First-principles data

Task: estimate the rev-vdW-DF2 result for Mn2S6Ti (space group C2/m).
Answer: N(E) within ~0.2 eV of E_F 0.339 states/eV per atom, DOS spin polarization near E_F -23.49 % and maximum site-projected spin moment 2.639 Bohr magnetons

Q: What does r2SCAN+D3(BJ) give for C22H24Se4 (space group P-1) (on the lattice of C22H24S4) (remark: without LO-TO splitting)?
A: The highest phonon wavenumber at q = 0 (without LO–TO splitting) is 3215 1/cm.

Q: What does DFT-HSE06 give for As3CuSn2 (space group Cc) (+4.5% shear strain between [100] and [010]) (remark: doubtful: the k-points may have missed a band edge, or a crossing of bands)?
A: The calculated lowest direct bandgap is 0.201 eV.

Task: estimate the mBEEF result for Pd2PtV3 (space group P4/mmm) (remark: doubtful: the pseudopotential, basis or grid may have caused an error).
Answer: V/N 13.6 Å3/atom

Task: estimate the DFT-HSE06 result for As2La2O2TiZn (space group P-4m2).
Answer: elastic constant C33 115.8 GPa, elastic constant C44 34.56 GPa, Poisson's ratio from the Hill-averaged bulk and shear moduli 0.268, polycrystalline longitudinal sound velocity 4.794 km/s, speed of sound (shear waves, polycrystal) 2.700 km/s and Debye temperature from elastic constants 334.1 K

Q: What does MACE-MPA-0 (machine-learned potential) give for FeHf2Re3 (space group R-3m)?
A: The VRH shear modulus G is 84.36 GPa, the Hill Young's modulus E_H is 226.0 GPa, the elastic constant C11 is 399.1 GPa, the elastic constant C12 is 215.6 GPa, the elastic constant C13 is 150.5 GPa and the elastic constant C33 is 315.6 GPa.

Task: estimate the DFT-r2SCAN result for Ag3Rh2Sc3 (space group P-62m).
Answer: bulk elastic modulus 106 GPa

Experiment gives SrLaGaO4 (alloy, I4/mmm) a highest zone-centre phonon of 663.2 cm⁻¹ (300 K, infrared reflectance fit).
Task: estimate the DFT-PBEsol result for SrLaGaO4 (space group I4mm) (remark: without LO-TO splitting).
Answer: highest phonon wavenumber at q = 0 (without LO–TO splitting) 650 1/cm

Task: estimate the MACE-MPA-0 (machine-learned potential) result for ordered VMn2Ge0.5Si0.5 (space group I4mm).
Answer: bulk elastic modulus 199 GPa

Task: estimate the DFT-PBEsol result for CsF6InZn (space group P312) (remark: doubtful).
Answer: directional harmonic mean hole mass ⟨1/m_h*⟩⁻¹ 5.803 m_0

Task: estimate the PET-OMat-S (machine-learned potential) result for LaGeBi2 (space group P4/mmm).
Answer: VRH shear modulus G 19.59 GPa, Hill Young's modulus E_H 52.82 GPa, elastic constant C11 77.35 GPa, elastic constant C12 60.24 GPa, elastic constant C13 40.90 GPa and elastic constant C33 83.48 GPa

Task: estimate the PET-OMAD-S (machine-learned potential) result for WAl5 (space group R32).
Answer: V/N 15.2 Å3/atom